Simulation summary

GFN1-xTB (tight binding) predicts that rhombohedral Ge7Si3 (R3m, rhombohedral) (remark: without LO-TO splitting) has a top zone-centre optical mode of 376 cm⁻¹.
LDA gives cubic ScHgZnAl (F-43m, cubic) (remark: without LO-TO splitting) a top zone-centre optical mode of 203 cm⁻¹.
PET-OMAD-S (machine-learned potential) predicts that trigonal SrAl2C2 (P-3m1, trigonal) (remark: without LO-TO splitting) has a top zone-centre optical mode of 543 cm⁻¹.
r2SCAN predicts that tetragonal CdHgS2 (P-4m2, tetragonal) (pressure: 8 GPa) (remark: without LO-TO splitting) has a top zone-centre optical mode of 322 cm⁻¹.
PBEsol gives hexagonal MgZnIn (P-62m, hexagonal) (remark: without LO-TO splitting) a top zone-centre optical mode of 204 cm⁻¹.
optB88-vdW gives tetragonal Ni2SnIn (P4/mmm, tetragonal) (remark: without LO-TO splitting) a top zone-centre optical mode of 180 cm⁻¹.
SevenNet-l3i5 (machine-learned potential) gives monoclinic Mg3Zn3HfO8 (C2/m, monoclinic) (remark: without LO-TO splitting) a top zone-centre optical mode of 635 cm⁻¹.
r2SCAN predicts that tetragonal SrCu2SiS4 (I-42m, tetragonal) (remark: without LO-TO splitting) has a top zone-centre optical mode of 520 cm⁻¹.
SevenNet-0 (machine-learned potential) predicts that monoclinic ScInW2N6 (Pm, monoclinic) (remark: without LO-TO splitting) has a top zone-centre optical mode of 828 cm⁻¹.
PBEsol gives orthorhombic In2Al3As3P2 (Imm2, orthorhombic) (pressure: 2 GPa) (remark: without LO-TO splitting) a top zone-centre optical mode of 420 cm⁻¹.
PET-OMat-S (machine-learned potential) predicts that tetragonal HfIr2Ga (I4/mmm, tetragonal) (remark: without LO-TO splitting) has a top zone-centre optical mode of 190 cm⁻¹.
PET-MAD-S 1.6 (machine-learned potential) gives tetragonal Mg4ZnO5 (I4/m, tetragonal) (remark: without LO-TO splitting) a top zone-centre optical mode of 530 cm⁻¹.
PBEsol predicts that hexagonal BaZnOSe (P63mc, hexagonal) (remark: without LO-TO splitting) has a top zone-centre optical mode of 580 cm⁻¹.
r2SCAN gives Au2AgIn2Sn (P-4m2) (remark: without LO-TO splitting) a top zone-centre optical mode of 148 cm⁻¹.
r2SCAN predicts that cubic TaPt3 (Pm-3m, cubic) (remark: without LO-TO splitting) has a top zone-centre optical mode of 159 cm⁻¹.
MACE-MPA-0 (machine-learned potential) predicts that orthorhombic Mg3TaN3 (Cmcm, orthorhombic) (remark: without LO-TO splitting) has a top zone-centre optical mode of 786 cm⁻¹.
PBEsol gives orthorhombic Zr3Sb (Pmmn, orthorhombic) (remark: without LO-TO splitting) a top zone-centre optical mode of 205 cm⁻¹.
r2SCAN gives orthorhombic Be2PN3 (Cmc21, orthorhombic) (-0.75% axial strain in the [001] direction) (remark: without LO-TO splitting) a top zone-centre optical mode of 1029 cm⁻¹.
HSE06 gives cubic CaMgAgY (F-43m, cubic) (remark: without LO-TO splitting) a top zone-centre optical mode of 220 cm⁻¹.
MACE-MPA-0 (machine-learned potential) predicts that rhombohedral Nb3Mo3AgAl (R3, rhombohedral) (remark: without LO-TO splitting) has a top zone-centre optical mode of 261 cm⁻¹.
PBEsol gives tetragonal YZr2N3 (I4/mmm, tetragonal) (biaxially strained by +1% in the (001) plane) (remark: without LO-TO splitting) a top zone-centre optical mode of 519 cm⁻¹.
PBEsol predicts that rhombohedral Al5PAs3Sb (R3m, rhombohedral) (remark: without LO-TO splitting) has a top zone-centre optical mode of 427 cm⁻¹.
Experiment gives SiC (3-layer polytype, F-43m) at ambient pressure a highest zone-centre phonon of 795 cm⁻¹ (Raman). GFN1-xTB (tight binding) gives orthorhombic SiC (Cmmm, orthorhombic) (pressure: 6 GPa) (remark: without LO-TO splitting) a top zone-centre optical mode of 1328 cm⁻¹.
rVV10 predicts that rhombohedral GeBi2Se4 (R-3m, rhombohedral) (pressure: 1.5 GPa) (remark: without LO-TO splitting) has a top zone-centre optical mode of 178 cm⁻¹.